| Formula | Space group | System | Method | Valence band maximum below the vacuum level [eV] | measured |
|---|---|---|---|---|---|
| Cu2In2Te3S | C2 | (110) surface, ending in Te over In, from the bulk band edges | r²SCAN+rVV10 | 4.9 | - |
| BaCoF₅(1 0 0) surface | P2₁2₁2₁, No. 19 | F termination above F (out of CoF), Ba, Co (out of CoF) and F, from the bulk band edges | r²SCAN+U | 8.2 | - |
| Mg₆Sn₂Ge(0 1 3) surface | Immm, No. 71 | Mg termination above 2 Mg, from the bulk band edges | r²SCAN | 3.2 | - |
| C₆H₁₂Cl₂GeSe₂(1 1 0) surface | Cmc2₁, No. 36 | H termination above Ge, from the bulk band edges | r²SCAN+rVV10 | 4.8 | - |
| C₈H₁₀Cl₂MnN₄O₂(0 1 0) surface | C2/c, No. 15 | 2 Cl termination above 4 H (out of C₂H₄N₂), 2 H, 2 O (out of MnC₂H₂O₂), MnC₂H₂ (out of MnC₂H₂O₂), C₂N₂ (out of C₂H₄N₂) and 2 C, from the bulk band edges | r²SCAN+rVV10 | 5.9 | - |
| BiInS₃(1 0 2) surface | Pnma, No. 62 | S termination above Bi, from the bulk band edges | r²SCAN+rVV10 | 6.2 | - |
| cubic SrTiO₃(1 1 0) surface | - | half a layer of O termination above SrTiO, from the bulk band edges | HSE06 | 7.1 | SrTiO3 (cubic perovskite, Pm-3m): ionisation energy 7.5 eV ((001) face, photoelectron spectroscopy) |
| Bi₁₄MoO₂₄(1 1 2) surface | P1, No. 1 | BiO termination above Bi₂O₂ and Bi₂O₄, from the bulk band edges | HSE06 | 5.9 | - |